DFT results

At the GGA-PBE level, a 2D form of WSe2 (+4% in-plane biaxial strain) (remark: without LO-TO splitting) shows a top optical phonon of 286 cm⁻¹.
At the MACE-MPA-0 (machine-learned potential) level, W in P6_3/mmc, no. 194 shows a lowest optical phonon at the zone centre (negative if imaginary) of -50.80 cm⁻¹.
According to DFT-LDA, BiSbTe3 in R3m, no. 160 (under biaxial strain of -2.25% in the (0001) plane, other dimensions fixed) (remark: doubtful: the gap is so narrow that the bands may be crossed or inverted) has a calculated band gap of 0.06 eV.
At the GGA-PBEsol level, RbBr in Pm-3m, no. 221 (remark: without LO-TO splitting) shows a top optical phonon of 75 cm⁻¹. Experimentally, RbBr (Fm-3m) has a highest zone-centre phonon of 88 cm⁻¹ (film, far-infrared transmission).